Simulation summary

Cd3In2Si2P4S4 [P-4] / r2SCAN / magnetization M 0.00 μ_B/atom
BaScSi [P4/nmm], wavelength: 633, thickness: 10 / r2SCAN+rVV10 / minimum plasma frequency over polarization directions 2.04 eV / ratio of the second-largest to the largest principal plasma energy 1 / power reflection coefficient at 633 nm 43 % / plasmonic quality factor −ε1/ε2 at 633 nm 0.00 / L* 72 / CIELAB red–green component -1
Sr7Ga4Al6Ge36 [P23] / r2SCAN / theoretical bandgap energy 0.00 eV
ordered Ag4Br0.5Cl0.5 [Amm2], (001) slab / r2SCAN+rVV10 / surface energy 0.16 J m-2
Li2Sn2Te3 [R-3m] / HSE06+D3 / ΔEf -0.65 eV/atom
Mg4VO5 [C2/m] / r2SCAN+U / theoretical density 4.00 g/cc / ΔE vs. competing phases 4 meV atom⁻¹
RhTe2 [R-3m] / r2SCAN / mean atomic volume 26.4 Å^3/atom; vs observed: RhTe2 (Pa-3): volume 22.27 Å³/atom (diffraction)
ordered Cd0.375Zn0.625Br2 [P2/m], (001) slab / r2SCAN+rVV10 / ionization potential (IP) 7.38 eV
TiNbN2 [P63/mmc] / PBEsol / theoretical bandgap energy 0.00 eV
Ac2PbSe [I41/amd] / r2SCAN+rVV10 / magnetization M 0.00 μ_B/atom
ZnPt2Te2 [R-3m] / r2SCAN+D4 / theoretical density 11.52 g/cc / ΔE vs. competing phases 206 meV atom⁻¹ / DOS(EF) 0.53 per eV per atom
Tm3Os [Pnma] / linear response in r2SCAN / electron-phonon mass enhancement parameter λ at the r2SCAN level 0.41
Ti5Si4 [Pnma], (010) slab / r2SCAN / vacuum work function 5.07 eV
LiAuGa2 [Fm-3m] / r2SCAN / rms group velocity of electrons at the Fermi energy 11.76 10⁵ m/s / intraband plasma frequency for a-axis polarisation 7.34 eV / intraband plasma frequency for b-axis polarisation 7.34 eV / plasma energy along the c direction 7.34 eV
molybdenum(IV) sulfide (MoS2) [P63/mmc] / full matrix elements in PBEsol, on HSE06's bands / hole mobility calculated with full matrix elements 670 cm² V⁻¹ s⁻¹
Y2CSe [R-3m] / HSE06 / magnetization M 0.00 μ_B/atom